Computed values

CsPbI2Br perovskite (P4/mmm); DFT-LDA; electron effective mass m* 0.17 m0
As1 In3 P1 Sb1(100) slab (Imm2, orthorhombic), 8.7 Å thick layer; HSE; theoretical bandgap 1.3 eV
Cd1 O4 Sn2 Zn1 (P4/mmm, tetragonal); MACE-MPA-0 (machine-learned potential); stiffness matrix element C44 17.24 GPa; largest normal-mode wavenumber at the simulation cell's Brillouin-zone center 227.4 1/cm
cubic LuH₂, neutral interstitial C, 24-atom simulation cell; GGA-PBEsol; electronic DOS in a window of about ±0.4 eV centered on the Fermi energy 0.130 states/eV per atom
Nb1 O8 Sc2 Ta1 (I-4, tetragonal); MACE-MPA-0 (machine-learned potential); largest normal-mode wavenumber at the simulation cell's Brillouin-zone center 768.9 1/cm
NbVO5 (P1), neutral O vacancy (next to 2 Nb and 1 V), 28-atom cell, from the pure elements; GGA-PBE; formation energy E_f 2.9 eV
Hg1 La2 Zn1 (Fm-3m, cubic); GGA-PBE; density 7.909 g/cc; average distance from each atom to its closest neighbor 3.335 Å; a-axis length 7.701 Å; average bond length from Zn to its 8 closest atoms 3.335 Å; average bond length from Hg to its 8 closest atoms 3.335 Å
alpha-PbO2-type SnO₂(001) slab, 10.5 Å thick layer; GGA-PBE; ionization energy 7.1 eV [lab value: SnO2 (P42/mnm): ionisation energy = 8.6 eV]
NaCl-type SnSe(110) slab, 8.4 Å thick layer; HSE; E_vac − E_CBM 3.7 eV [lab value: SnSe (orthorhombic (GeS-type, Pnma)): electron affinity = 4.03 eV ((100) face, photoemission plus optical absorption)]
B1 N1(110) slab (F-43m, cubic), 7.6 Å thick layer; non-SCC DFTB+LJ (tight binding); theoretical minimum direct band gap 4.845 eV [lab value: B1 N1 (hexagonal (h-B1 N1), P63/mmc): smallest direct gap = 6.4 eV (film, 300 K, photocurrent spectroscopy)]
Ru3Ga4 (C2/m), (001) surface, 14.3 Å film; r²SCAN; WF 4.3 eV
CdI2-type MgI₂, 2D slab, N = 4 layers; DFT-LDA; ionization energy 6.7 eV
Si1 Te1 Zr1(100) slab (P4/nmm, tetragonal), 5.5 Å thick layer; GGA-PBEsol; average distance from each atom to its closest neighbor 2.727 Å; distance between the top and bottom atomic planes of the slab 4.152 Å; minimum nearest-neighbour distance 2.463 Å
K2 Se3(110) slab (Cmc2₁, orthorhombic), 6.0 Å thick layer; HSE06@PBE; theoretical minimum direct band gap 2.297 eV
Al1 Hf4 N3 (P6₃/mmc, hexagonal), neutral Hf-on-Al antisite defect, 48-atom simulation cell; GGA-PBE; electronic DOS in a window of about ±0.4 eV centered on the Fermi energy 0.295 states/eV per atom
Hg1 S2 Zn1(11-20) slab (P3m1, trigonal), 3.9 Å thick layer; HSE06@PBE; ionization energy 6.8 eV